First-principles data

monoclinic Hf₃Nb₃C₂N₄ [Cm] by revTPSS -> density of states within about 0.4 eV of the Fermi energy 0.334 states/eV per atom
SiC [F-43m], on the lattice of GeC by r²SCAN+rVV10 (remark: without LO-TO splitting) -> maximum zone-center phonon frequency (no LO-TO splitting) 684 cm⁻¹; vs lab value: unstrained SiC (3C (zinc blende), F-43m): highest zone-centre phonon 797.5 cm⁻¹ (292 K, FTIR reflectance)
TiMoSi4 [F222], +1.5% uniaxial strain along [001] by PET-OMat-S (machine-learned potential) -> atomic volume 13.9 Å3/atom
trigonal PdCr₂RuP₄ [P3̄m1], (0001) biaxial strain, ε = -2.4% by DFT-PBE -> density of states within about 0.2 eV of the Fermi energy 0.516 states/eV per atom, energy difference ΔE with respect to the unstrained lattice 4.241 meV/atom, mean biaxial stress (tension positive) -1.486 GPa